DFT results

- AuNi2Ir [Pmmm, orthorhombic]: DFT-PBE density of states within about 0.2 eV of the Fermi level 1.478 states/eV per atom, mean Fermi velocity 2.057 10⁵ m/s, spin polarisation near the Fermi level -1.43 %, largest spin moment on one atom 0.321 μB
- TiHfCSi [R3m, rhombohedral], +1.5% (0001) biaxial strain: CHGNet 0.3.0 (machine-learned potential) energy relative to the unstrained cell 3.857 meV/atom, mean in-plane stress, positive in tension 2.824 GPa
- TaPbO3 [Pm-3m, cubic]: optB88-vdW bulk modulus 194 GPa
- CaCsI2Br [Pmmm, orthorhombic], +1% (001) biaxial strain: DFT (LDA) calculated band gap 3.35 eV
- Sn2PdIn5 [Pmm2, orthorhombic]: SevenNet-l3i5 (machine-learned potential) (remark: doubtful: it relaxed to a cell whose proportions differ from the given one's by over 8%) volume 25.5 Å³ per atom
- SnIn3Ag3Sb [Pm, monoclinic], +2.4% (010) biaxial strain: DFT (LDA) (remark: doubtful) density of states within about 0.2 eV of the Fermi level 0.350 states/eV per atom, energy relative to the unstrained cell 3.825 meV/atom
- PtCo3Rh [R3m, rhombohedral]: r2SCAN+rVV10 (remark: doubtful: it includes the strain energy of another functional's geometry) formation energy 0.03 eV per atom
- AlAg2Co [P3m1, trigonal]: DFT-PBEsol lattice constant a 2.802 Å, lattice constant c 8.572 Å, density 8.594 g/cm³, mean distance to the nearest neighbour 2.564 Å, shortest distance from Co to its first shell of neighbours 2.405 Å, longest distance from Co to its first shell of neighbours 2.802 Å
- Hf5CB4 [R-3m, rhombohedral]: DFT-PBEsol volume 13.4 Å³ per atom
- Sb4SeTe5, sheet, +2% biaxial strain in its plane: RPBE ionization potential 4.81 eV
- CdZnO2 [P3m1], +0.5% biaxial strain in the (0001) plane: MACE-MPA-0 (machine-learned potential) lowest optical phonon at the zone centre (negative if imaginary) 68.64 cm⁻¹
- CdMgCl4, two-dimensional crystal, ε_yy = +4%, other strain components zero, y in-plane and ⊥ shortest lattice vector: DFT-PBEsol ionization potential 7.85 eV
- Sn4SiGe3 [P3m1, trigonal], +1.5% (0001) biaxial strain: GFN1-xTB (tight binding) energy relative to the unstrained cell 4.642 meV/atom, mean in-plane stress, positive in tension 1.618 GPa
- GaAs, +4.5% uniaxial deformation along [110], cell otherwise fixed: GFN1-xTB (tight binding) (remark: without LO-TO splitting) highest zone-center phonon frequency 206 cm⁻¹ [experiment: unstrained GaAs (F-43m): highest zone-centre phonon = 269 cm⁻¹ (far-infrared ellipsometry)]
- cubic SrTiO3 [Pm-3m]: GW (G₀W₀@PBE) calculated band gap 3.39 eV [experiment: band gap = 3.2 eV (powder, photoelectrochemical photocurrent spectrum)]
- MgCdTe2 [I-42d]: DFT-PBEsol volume 33.8 Å³ per atom
- TiHf2S6, two-dimensional crystal: DFT-PBEsol lattice constant a 3.531 Å, lattice constant b 18.31 Å, mean distance to the nearest neighbour 2.467 Å, height between the outermost atoms 2.953 Å, shortest distance from Ti to its first shell of neighbours 2.421 Å, longest distance from Ti to its first shell of neighbours 2.441 Å
- AlB2N3 [P3m1, trigonal]: PBE+D3(BJ) volume 8.8 Å³ per atom
- AuAgTi6 [P4/mmm, tetragonal], ordered, space group P4/mmm, 33% unlike pairs: optB86b-vdW density of states within about 0.4 eV of the Fermi level 1.598 states/eV per atom
- Ni2PdSi6 [I4/mmm, tetragonal], under 4.5 GPa: revTPSS density of states within about 0.2 eV of the Fermi level 0.317 states/eV per atom
- GaI3O9 [P63, hexagonal], +1.2% (0001) biaxial strain: DFT-PBE mean electron effective mass 0.90 electron masses
- Pb2SnZr3O9 [P-3m1], on the lattice of Pb2SnTi3O9: r2SCAN+rVV10 calculated band gap 2.44 eV
- Co2Ni2AlSi7 [Fmm2]: DFT-PBE density 4.799 g/cm³, mean distance to the nearest neighbour 2.322 Å, lattice constant a 7.642 Å, lattice constant b 7.661 Å, lattice constant c 10.85 Å, mean distance from the Al site to its 10 nearest neighbours 2.578 Å
- In2AlN3 [P3m1], -1% biaxial strain in the (10-10) plane: DFT-PBEsol lattice constant c 16.42 Å, density 6.065 g/cm³, mean distance to the nearest neighbour 2.018 Å, shortest distance from N to its first shell of neighbours 1.866 Å, longest distance from N to its first shell of neighbours 2.179 Å, strain normal to the (10-10) plane 0.889 %